r2SCAN gives In$_2$Ga$_3$NAs$_4$ (space group R3m) (biaxially strained by +3% in the (0001) plane) (remark: without LO-TO splitting) a highest optical phonon frequency at Γ of 581 1/cm.
r2SCAN gives LaFe2SiP (space group I4mm) (remark: without LO-TO splitting) a highest optical phonon frequency at Γ of 425 1/cm.
MACE-MPA-0 (machine-learned potential) predicts that MgZr$_3$N (space group Pm$\bar{3}$m) (remark: without LO-TO splitting) has a highest optical phonon frequency at Γ of 405 1/cm.
PET-OMat-S (machine-learned potential) gives LaMgNi$_2$Ga$_2$ (space group P$\bar{3}$m1) (pressure: 3 GPa) (remark: without LO-TO splitting) a highest optical phonon frequency at Γ of 306 1/cm.
PBEsol gives Cd2ZnSSe2 (space group P3m1) (remark: without LO-TO splitting) a highest optical phonon frequency at Γ of 303 1/cm.
PBEsol predicts that W$_2$Nb (space group Cmcm) ((100) in-plane biaxial strain of +2.4%, no out-of-plane cell relaxation) (remark: without LO-TO splitting) has a highest optical phonon frequency at Γ of 235 1/cm.
PET-OMAD-S+D3(BJ) (machine-learned potential) gives Au$_4$ZrS$_4$ (space group I$\bar{4}$2m) (remark: without LO-TO splitting) a highest optical phonon frequency at Γ of 370 1/cm.
MACE-MPA-0 (machine-learned potential) gives RbVCl3 (space group P63/mmc) (on the lattice of CsVCl3) (remark: without LO-TO splitting) a highest optical phonon frequency at Γ of 248 1/cm.
PBEsol predicts that Cs$_2$PdCl$_4$ (space group P4/mmm) (remark: without LO-TO splitting) has a highest optical phonon frequency at Γ of 326 1/cm.
PBEsol gives NbW$_2$Mo$_9$ (space group Immm) (remark: without LO-TO splitting) a highest optical phonon frequency at Γ of 272 1/cm.
HSE06 gives Ba4Zr3PbO12 (space group Im-3m) (+1.6% uniaxial strain along [111], other dimensions held) (remark: without LO-TO splitting) a highest optical phonon frequency at Γ of 752 1/cm.
PET-OMAD-S (machine-learned potential) predicts that CdGaSbS (space group R3m) (remark: without LO-TO splitting) has a highest optical phonon frequency at Γ of 298 1/cm.
r2SCAN gives NbW$_4$Mo (space group C2/m) (remark: without LO-TO splitting) a highest optical phonon frequency at Γ of 272 1/cm.
rev-vdW-DF2 gives PtTe (space group R$\bar{3}$m) (+1.2% strain applied along the [1$\bar{1}$00] axis) (remark: without LO-TO splitting) a highest optical phonon frequency at Γ of 170 1/cm. When PtTe (R-3m) is measured, the highest zone-centre phonon is 185.1 cm⁻¹ (film, Raman).
rVV10 predicts that In$_3$GaSe$_3$S (space group R3m) (sheared by +3% between the [1$\bar{1}$00] and [0001] axes) (remark: without LO-TO splitting) has a highest optical phonon frequency at Γ of 255 1/cm.
HSE12 gives Ti$_2$ZnAl (space group I4/mmm) (remark: without LO-TO splitting) a highest optical phonon frequency at Γ of 319 1/cm.
PET-OMat-S (machine-learned potential) gives Ti$_4$InSiN$_2$ (space group P$\bar{6}$m2) (remark: without LO-TO splitting) a highest optical phonon frequency at Γ of 573 1/cm.
r2SCAN gives Mg3Hg2Te5 (space group R3m) (at 4 GPa) (remark: without LO-TO splitting) a highest optical phonon frequency at Γ of 298 1/cm.
MACE-MPA-0 (machine-learned potential) gives BaSbO$_3$ (space group R3) (keeping the BaBiO$_3$ lattice) (remark: without LO-TO splitting) a highest optical phonon frequency at Γ of 632 1/cm. As measured, unstrained BaSbO3 (breathing-distorted cubic perovskite, Fm-3m) has a highest zone-centre phonon of 672 cm⁻¹ (powder, Raman scattering).
r2SCAN+D3(BJ)-ATM gives Fr$_2$LuAgBr$_6$ (space group Fm$\bar{3}$m) (+1.5% [110] uniaxial strain, lateral dimensions fixed) (remark: without LO-TO splitting) a highest optical phonon frequency at Γ of 184 1/cm.
SevenNet-0 (machine-learned potential) gives AlK2LiCl6 (space group Fm-3m) (remark: without LO-TO splitting) a highest optical phonon frequency at Γ of 345 1/cm.
PBEsol predicts that Ag2Sc2S3Se (space group C2) (remark: without LO-TO splitting) has a highest optical phonon frequency at Γ of 352 1/cm.
LDA predicts that double perovskite Sr2AlTaO6 (space group Fm-3m) (+2.4% uniaxial strain along [001], other dimensions held) (remark: without LO-TO splitting) has a highest optical phonon frequency at Γ of 858 1/cm.
r2SCAN gives Ga$_2$AlP$_2$As (space group P$\bar{3}$m1) (pressure: 4.5 GPa) (remark: without LO-TO splitting) a highest optical phonon frequency at Γ of 305 1/cm.
PBEsol gives InCu$_2$Sn$_4$ (space group R$\bar{3}$m) (biaxially strained by +1% in the (11$\bar{2}$0) plane) (remark: without LO-TO splitting) a highest optical phonon frequency at Γ of 154 1/cm.
r2SCAN predicts that FeRhCoSi (space group F$\bar{4}$3m) (remark: without LO-TO splitting) has a highest optical phonon frequency at Γ of 293 1/cm.
MACE-MPA-0 (machine-learned potential) predicts that Ta$_2$GaC MAX phase (space group P6$_3$/mmc) (+2.4% [1$\bar{1}$00] uniaxial strain, lateral dimensions fixed) (remark: without LO-TO splitting) has a highest optical phonon frequency at Γ of 540 1/cm.
SevenNet-0 (machine-learned potential) gives C$_5$Ge$_3$Si$_2$ (space group R3m) (remark: without LO-TO splitting) a highest optical phonon frequency at Γ of 1131 1/cm.
r2SCAN+D3(BJ) gives Hf3Te2 (space group I4/mmm) (+1.5% uniaxial strain along [100]) (remark: without LO-TO splitting) a highest optical phonon frequency at Γ of 176 1/cm.
r2SCAN predicts that In$_2$AsN (space group P4/mmm) (pressure: 8 GPa) (remark: without LO-TO splitting) has a highest optical phonon frequency at Γ of 295 1/cm.
HSE06 gives chalcopyrite ZnSiN$_2$ ((110) in-plane biaxial strain of +2%, no out-of-plane cell relaxation) (remark: without LO-TO splitting) a highest optical phonon frequency at Γ of 867 1/cm.
r2SCAN gives Ag$_{10}$PtAu (space group Fmmm) (biaxially strained by -1.5% in the (100) plane) (remark: without LO-TO splitting) a highest optical phonon frequency at Γ of 171 1/cm.